Hg2SeTe (I-42m)
functional: GGA-PBEsol
mean atomic volume: 31.7 Å³/atom

Zr2Ni2In intermetallic (#65), (110) slab, thickness t = 7.5 Å
functional: r2SCAN+rVV10
surface energy γ: 2.27 J m-2

double perovskite Ba2MoNiO6 (Fm-3m)
functional: GGA-PBEsol
remark: not the ground state
largest single-site spin moment (m_max): 1.586 Bohr magnetons
experiment: ordered moment = 2.04 μB (for Ni, by neutron diffraction, on a powder)

Sb3Se4 (#166)
functional: r2SCAN+D3(BJ)
lattice parameter a: 4.199 Å
length of lattice vector c: 37.17 Å
mass density: 5.979 g/cm3
mean NN distance: 2.838 Å
average interlayer distance d: 12.39 Å

Sn4Se3S2 (#8)
functional: r²SCAN
density of states N(E) averaged over approximately EF ± 0.4 eV: 0.391 states/eV per atom
enthalpy of mixing ΔH_mix from the I4/m end members Sn4S5 and Sn4Se5: 4.115 meV per atom

ZrSe2I2 (C2/m), sheet, 4 layers
functional: HSE06+D3
EA: 4.24 eV

Fe3CoNi3 intermetallic (#160), (11-20) slab, thickness t = 3.7 Å
functional: r²SCAN
work function φ: 4.00 eV

rock-salt potassium bromide (#225), (001) slab, thickness t = 9.8 Å
functional: HSE
VBM depth below vacuum: 6.78 eV
experiment: KBr (Fm-3m): ionisation energy = 8.37 eV (photoelectric threshold)

InSbSTe2 (Pm), sheet, 1 layer
functional: HSE06+D3
calculated Eg^dir: 1.351 eV

strontium aluminum germanide (Sr3Al2Ge2), (010) thin film, ≈7 Å thick, Al → Sn substitution at the outermost Al sites
functional: AM05
density of states N(E) averaged over approximately EF ± 0.2 eV: 0.720 states/eV per atom

ZrRhAu intermetallic (#107), copper atom occupying a rhodium lattice site (Cu_Rh), 1/9 substitution
functional: r²SCAN
lattice parameter a: 3.454 Å
length of lattice vector c: 8.822 Å
⟨dNN⟩ (dopant site, 14-fold coordination): 3.014 Å
lattice volume change on a per-atom basis: -0.234 %

AlB2-type magnesium diboride, rhenium atom occupying a magnesium lattice site (Re_Mg), 1/24 substitution
functional: r²SCAN
energy of substitution: -0.56 eV

Lu2GeSiO7 (#8), gallium atom occupying a silicon lattice site (Ga_Si), 1/4 substitution
functional: EV93
total magnetization of the cell: 1.002 Bohr magnetons
largest single-site spin moment (m_max): 0.540 Bohr magnetons

SrCaBi6 (P4/mmm), Ge substituting for Bi (next to 8 Bi and 4 Sr), 1 in 24
functional: r²SCAN
lattice parameter a: 4.940 Å
length of lattice vector c: 10.29 Å
⟨dNN⟩ (dopant site, 12-fold coordination): 3.590 Å
lattice volume change on a per-atom basis: -0.309 %

Mo2SSe2Te, antimony atom occupying a tellurium lattice site (Sb_Te) in a sheet, x_Sb = 12.5%
functional: LDA
remark: doubtful
VBM depth below vacuum: 5.29 eV

niobium titanium silicide (NbTi5Si6) (#71), germanium atom occupying a silicon lattice site (Ge_Si) (site 1 of 3), 1/12 substitution
functional: r2SCAN+SOC
remark: doubtful: it includes the strain energy of another functional's geometry
energy of substitution: 0.20 eV